First-principles data

Calculations on URh2Ge2 [I4/mmm] (+2.4% strain along the [100] axis, no transverse cell relaxation) with GGA-PBEsol yield a calculated band gap of 0.00 eV. As measured, unstrained URh2Ge2 (phase not stated) has a band gap of 0 eV (a metal, no gap).

With GGA-PBEsol, we obtain for Ag3Co5 [Pmm2] a density of states within about 0.2 eV of the Fermi level of 0.985 states/eV per atom, a spin polarisation near the Fermi level of -66.36 % and a largest spin moment on one atom of 1.728 μB.

With r2SCAN+D4, we obtain for Fr2AsOF5 [I4mm] (under uniaxial strain of -1.6% in the [110] direction) an energy relative to the unstrained cell of 0.276 meV/atom and a uniaxial stress, positive in tension of -0.241 GPa.

Calculations on Ru2CoNiAl4 [P4mm] with HISS+SOC yield a density of states within about 0.2 eV of the Fermi level of 0.211 states/eV per atom.

With GGA-PBEsol, we obtain for BaMg5Ga2 [Immm] a formation energy of -0.24 eV/atom.

With SevenNet-0 (machine-learned potential), we obtain for NbNi4 [I4/m] a shear modulus (Hill average) of 57.01 GPa, a Young's modulus (Hill average) of 157.0 GPa, an elastic constant C11 of 271.7 GPa, an elastic constant C12 of 183.7 GPa, an elastic constant C13 of 191.8 GPa and an elastic constant C33 of 242.6 GPa.

With GGA-PBEsol, we obtain for CrTi2ZrN4 [R3m] a formation energy of -1.57 eV/atom.

With HSE, we obtain for BaAlBO3F2 [P6_3/m] (under 12 GPa) a calculated band gap of 9.12 eV. In the lab, BaAlBO3F2 (P-62c) at ambient pressure shows an optical gap of 7.52 eV (UV absorption edge).

With r²SCAN, we obtain for Cd2Ga2Sn3 [C2/c] (ordered P-1 structure with 75% unlike-atom pairs) a density of states within about 0.4 eV of the Fermi level of 0.418 states/eV per atom and an energy relative to the P-1 order with 50% unlike pairs of 4.297 meV/atom.

With GGA-PBEsol, we obtain for Ag3SiTe4 [I-42m] a density of 6.078 g/cm³, a mean distance to the nearest neighbour of 2.611 Å, a lattice constant a of 6.162 Å, a lattice constant c of 12.40 Å and a mean distance from the Ag site to its 4 nearest neighbours of 2.720 Å.

With SevenNet-l3i5 (machine-learned potential), we obtain for MnNi6 [C2/m] a lowest optical phonon at the zone centre (negative if imaginary) of 111.9 cm⁻¹.

With HSE, we obtain for ordered YAs0.5Sb0.5 [P3m1] (remark: doubtful: it includes the strain energy of another functional's geometry) an energy relative to the P63/mmc order of 36.56 meV/atom.

Calculations on Ag2TeI6 [R-3] with PET-MAD-S 1.6+D3(BJ) (machine-learned potential) yield an elastic constant C44 of 9.16 GPa and a Poisson's ratio (Hill average) of 0.272.

With r²SCAN, we obtain for Cd4Sb2Se [I4/mmm] a volume of 29.6 Å³/atom.

With rev-vdW-DF2, we obtain for CuSn4 [P3_121] a density of states within about 0.4 eV of the Fermi level of 0.468 states/eV per atom.

Calculations on Y3As2 [R-3m] with LDA yield an elastic constant C33 of 113.0 GPa, an elastic constant C44 of 18.15 GPa, a Poisson's ratio (Hill average) of 0.318, a longitudinal speed of sound in a polycrystal of 4.295 km/s, a transverse speed of sound in a polycrystal of 2.219 km/s and an elastic Debye temperature of 249.7 K.